DFT results

VTiZrN (No. 187), -3% biaxial strain in the (0001) plane by PBEsol -> density of states within about 0.2 eV of the Fermi level 1.063 states/eV per atom, energy relative to the unstrained cell 29.51 meV/atom, mean in-plane stress, positive in tension -11.70 GPa
GaSi2 (No. 164), on the lattice of GaAl2 by PBEsol -> mean distance to the nearest neighbour 2.687 Å, mean distance from the Si site to its 12 nearest neighbours 2.827 Å
Cd2ZnCl6, sheet by LDA -> ionization energy 7.91 eV
SnHfGeSi3N8 (No. 6), at 3 GPa by PET-MAD-S 1.6 (machine-learned potential) -> volume 12.3 Å³ per atom
Ti2CN (No. 123), -1% uniaxial strain along [100] by PBEsol -> density of states at the Fermi level 0.303 states/eV per atom, mean Fermi velocity 6.142 10⁵ m/s, energy relative to the unstrained cell 1.516 meV/atom, uniaxial stress, positive in tension -5.043 GPa
baddeleyite TiO2, +1% biaxial strain in the (100) plane by PBEsol -> longest distance from Ti to its first shell of neighbours 2.227 Å, strain normal to the (100) plane -0.563 %
Sr2TiSnO6 (P4/mmm), +4.5% shear strain between [110] and [001] by PBEsol -> electron effective mass 0.40 electron masses
ScNbSi (Fmmm) by r2SCAN -> lattice constant a 5.160 Å, lattice constant b 8.805 Å, lattice constant c 9.315 Å, density 5.209 g/cm³, mean distance to the nearest neighbour 2.685 Å, shortest distance from Nb to its first shell of neighbours 2.702 Å
Mn3Fe3SnGe (P-6m2), at 10 GPa by PBE -> magnetic moment 1.28 μB per atom
Al5GaInAs7 (No. 8), +2% uniaxial strain along [010] by PBE -> theoretical smallest direct gap 1.018 eV
NaCl-type YS by revPBE -> density of states within about 0.2 eV of the Fermi level 0.447 states/eV per atom, mean Fermi velocity 8.909 10⁵ m/s
Dy2EuGe4 (Cmcm) by PBE+U -> volume 23.4 Å³ per atom
MnPS3, isolated sheet, +1.5% biaxial strain in its plane by PBE+U -> magnetic moment 1.00 μB per atom
Al4CuTi (No. 38), +0.5% biaxial strain in the (001) plane by LDA -> density of states within about 0.2 eV of the Fermi level 0.337 states/eV per atom
WC-type HfN by RPBE -> density of states within about 0.2 eV of the Fermi level 0.808 states/eV per atom, mean Fermi velocity 3.300 10⁵ m/s, shear modulus (Hill average) 132.2 GPa, Young's modulus (Hill average) 332.6 GPa, energy relative to the rocksalt structure 377.2 meV/atom, Poisson's ratio (Hill average) 0.258; vs lab value: HfN (Fm-3m): shear modulus = 141 GPa (isotropic average), Young's modulus = 420 GPa (ceramic, 298 K, 5% porosity); HfN (cubic, Fm-3m): Poisson's ratio = 0.25
Pd2Si (No. 194), at 16 GPa by rSCAN -> density of states within about 0.2 eV of the Fermi level 0.373 states/eV per atom
ordered RbCl0.8I0.2 (No. 123), at 1.5 GPa by GW (G0W0@PBEsol) -> theoretical smallest direct gap 6.412 eV
BaSrNbZrO6 (Pmmm) by optB88-vdW (remark: doubtful: it includes the strain energy of another functional's geometry) -> formation energy -3.44 eV per atom
Co3Ni2Si10 (R-3m), -3% uniaxial strain along [1-100] by LDA -> density of states within about 0.4 eV of the Fermi level 0.239 states/eV per atom
ordered W0.75Mo0.25Te2 (No. 6), +2.25% uniaxial strain along [001] by r2SCAN -> density of states within about 0.4 eV of the Fermi level 0.253 states/eV per atom
Rh2P (No. 225) by PBE -> volume 14.4 Å³ per atom; vs lab value: volume = 13.85 Å³/atom (diffraction)
B1 ScP by PBEsol -> density of states within about 0.2 eV of the Fermi level 0.131 states/eV per atom
GaSe, isolated sheet by PBEsol+D3 -> mean in-plane Young's modulus of the sheet 71.93 N/m
SnGe5Te3Se3, isolated sheet by PBEsol -> hole mass (harmonic mean over directions) 0.151 m_e
VTiO4 (No. 119), on the lattice of TiNbO4 by PBE -> theoretical band gap 0.00 eV
ordered Ge0.25Si0.75 (No. 115), -3% biaxial strain in the (100) plane by GFN1-xTB (tight binding) -> lowest optical phonon at the zone centre (negative if imaginary) 87.19 cm⁻¹
NiPdCoMn (No. 25), +2% biaxial strain in the (010) plane, other dimensions held by LDA -> magnetic moment 1.51 μB per atom
Sn2Ge2S7Se (No. 156) by PBE+D3(BJ) -> formation energy -0.38 eV per atom
ordered Sn0.2Si0.8 (No. 160), -0.75% biaxial strain in the (0001) plane by MACE-MPA-0 (machine-learned potential) -> volume 23.0 Å³ per atom
Ni2Na4Rb2O5 (No. 136) by PBE+U -> largest spin moment on one atom 1.580 μB
MgZnO2 (P3m1), -0.8% uniaxial strain along [0001] by PBE -> theoretical smallest direct gap 1.585 eV; vs lab value: MgZnO2 (alloy, P63mc): band gap = 4.5 eV (film)
cubic perovskite HfSrS3 by MACE-MPA-0 (machine-learned potential) -> formation energy -1.69 eV per atom